formula, space group, case, method, result, lab value
In3 Te6 Tl1, "Pm, No. 6", -, r²SCAN, calculated energy band gap 0.78 eV, -
Ba2 Fe1 O6 Pt1, "R-3m, No. 166", -, r²SCAN, calculated energy band gap 0.36 eV, -
Ba2 Bi1 O6 Sc1, "Fm-3m, No. 225", -, r2SCAN+rVV10, net magnetization 0.00 μB per atom, -
C2 Nb1, "P6/mmm, No. 191", -, GGA-PBE, formation energy from the elements 0.81 eV atom⁻¹, -
Cs2 I6 Re1, "Fm-3m, No. 225", -, r2SCAN+rVV10, largest atomic magnetic moment 2.12 μ_B; saturation magnetization 0.00 T; energetic preference for ferromagnetism over the lowest-lying alternative ordering -16.3 meV per magnetic atom, -
Mg2CO4, Fd-3m, -, r²SCAN, calculated energy band gap 4.15 eV, -
Rb1 S4 Tl3, "P4/mcc, No. 124", -, HSE, calculated energy band gap 2.08 eV, -
Bi4 Br2 Ru1, "I4/m, No. 87", -, GGA-PBE, ρ_calc 7.15 g/cm^3; energy relative to competing phases -24 meV per atom; cohesive energy E_c 3.12 eV atom⁻¹, -
F1 O2 V1, "Cc, No. 9", -, r2SCAN+U+rVV10, atomic volume 11.6 Å³ per atom, -
Eu1 Ni5, "P6/mmm, No. 191", -, GGA-PBE, atomic volume 14.1 Å³ per atom, volume 13.73 Å³/atom (diffraction)
o-MoRuP, -, without spin polarization, r²SCAN, bulk modulus 283 GPa, -
Hg1 Rb2 Te2, "Ibam, No. 72", -, r2SCAN+rVV10, effective hole mass m_h* along the direction of largest mass 2.21 mₑ; density of states effective mass of holes m_dh 1.78 mₑ; VB1–VB2 splitting at the VBM 0.03 eV; minimum splitting between the top two valence bands near the VBM 0.01 eV, -
C1 Ir2 Th2, "P-3m1, No. 164", -, r²SCAN, net magnetization 0.00 μB per atom, -
Ca1 N2 Th1, "I4₁/amd, No. 141", -, r²SCAN, atomic volume 16.7 Å³ per atom, -
As2 Mg1 Mn3, "P4/nmm, No. 129", -, r²SCAN, electronic DOS g(E_F) 0.34 per eV per atom, -
Li1 Ni2 O4, "Imma, No. 74", -, r²SCAN, VB-edge O(p) orbital fraction 60 %, -
As2 Ge2 Sn3 Te5, "P3m1, No. 156", -, rev-vdW-DF2, atomic volume 28.8 Å³ per atom, -
LuRu2, Fd-3m, "(111) surface, another cut", r²SCAN, surface energy per unit area 2.24 J/m², -
Cs2 F1 K1 O1, "C2/m, No. 12", -, r²SCAN, atomic volume 28.3 Å³ per atom, -
Bi4 Ge1 Te7, "P3m1, No. 156", -, r2SCAN+rVV10, net magnetization 0.00 μB per atom, -
Cs2 In3 Li3 O7, "P31m, No. 157", -, r²SCAN, net magnetization 0.00 μB per atom, -
Cr2 Mn1 Se4, "C2/m, No. 12", -, r²SCAN, atomic volume 20.5 Å³ per atom, -
Cu2 Hf1 O4, "I4₁/a, No. 88", -, r²SCAN, largest atomic magnetic moment 0.62 μ_B; saturation magnetization 0.00 T; energetic preference for ferromagnetism over the lowest-lying alternative ordering -1 meV per magnetic atom, -
Bi2 Br3 Ca1 I1, "P2₁/m, No. 11", -, r2SCAN+rVV10, ρ_calc 5.36 g/cm^3; energy relative to competing phases 31 meV per atom; cohesive energy E_c 3.09 eV atom⁻¹, -